Q: What does HSE06 hybrid DFT give for the (100) surface of PbGeSSe (Pmn21) (10.2 Å film)?
A: The E_vac − E_VBM is 4.62 eV.

Task: estimate the DFT-LDA result for the (11-20) surface of ScTlSe2 (R-3m) (7.8 Å film).
Answer: E_vac − E_VBM 5.04 eV

Q: What does GFN1-xTB (tight binding) give for As substituting for Se (site 2 of 3) in Mo2SSe3 (P3m1) (1 in 12)?
A: The calculated largest energy gap near the Fermi level is 0.608 eV and the calculated E_LUMO − E_HOMO is 0.000 eV.

Experimentally, bulk Ta2O5 (Amm2) has a band gap of 4.0 eV (powder, diffuse reflectance).
Q: What does HSE06@PBE give for the (001) surface of Ta2O5 (C2/m) (13.8 Å film)?
A: The calculated direct band gap is 4.242 eV.

Q: What does DFT (PBEsol) give for Ba at the Lu position (Ba_Lu) in LuYO3 (P3m1) (under +1% of biaxial strain in the (0001) plane, 1 in 6)?
A: The M_tot per cell is 0.939 μB and the maximum local spin moment is 0.106 μB.

In the lab, bulk TeO2 (alpha-TeO2 (paratellurite), P41212) shows a smallest direct gap of 3.79 eV (powder, diffuse reflectance spectroscopy).
Task: estimate the HSE06 hybrid DFT result for the (001) surface of TeO2 (P43212) (5.6 Å film).
Answer: calculated direct band gap 2.369 eV

Task: estimate the MACE-MPA-0 (machine-learned potential) result for the (110) surface of cubic HgTe (F-43m) (6.9 Å film).
Answer: surface energy per unit area 0.11 J m⁻²

Task: estimate the HSE06@PBE result for the (010) surface of Si2N2O (Cmc21) (8.3 Å film).
Answer: calculated E_gap 4.42 eV

Measurements on Si3N4 (phase not stated) find a mean surface energy of 1.8 J/m² (clean powder surface).
Task: estimate the DFT (PBE) result for the (0001) surface of β-Si3N4 (P63/m) (7.3 Å film) (remark: doubtful: it includes the strain energy of another functional's geometry).
Answer: surface energy per unit area 2.70 J m⁻²

Task: estimate the DFT (PBE) result for the (110) surface of B2 CoAl (10.0 Å film).
Answer: density of electronic states g(E) within roughly 0.2 eV on either side of the Fermi level 0.595 states/eV per atom

Q: What does DFT (PBEsol) give for the (110) surface of tetragonal BaO2 (I4/mmm) (10.7 Å film)?
A: The E_vac − E_VBM is 3.20 eV.

Task: estimate the PBE+D3(BJ) result for a neutral N interstitial in trigonal Se (P3221) (27-atom cell, from the pure elements) (remark: doubtful).
Answer: defect formation enthalpy ΔHf 2.87 eV

Q: What does r2SCAN+D3(BJ) give for ordered BiSbSe0.5Te2.5 (Pm)?
A: The avg. interlayer spacing is 10.28 Å.

Q: What does DFT (PBEsol) give for the (100) surface of ordered Mg0.8Zn0.2O (C2/m) (4.3 Å film)?
A: The ⟨dNN⟩ is 1.855 Å, the geometric slab thickness excluding atomic radii is 3.376 Å and the closest atom–atom distance is 1.809 Å.

Task: estimate the PBEsol+D3(BJ) result for the (100) surface of perovskite MgGeO3 (Pnma) (5.1 Å film) (remark: doubtful: it includes the strain energy of another functional's geometry).
Answer: surface energy per unit area 1.77 J m⁻²

Task: estimate the DFT (PBEsol) result for NbW3Mo3 (R3m).
Answer: unit-cell edge length a 4.467 Å and cell length c 19.16 Å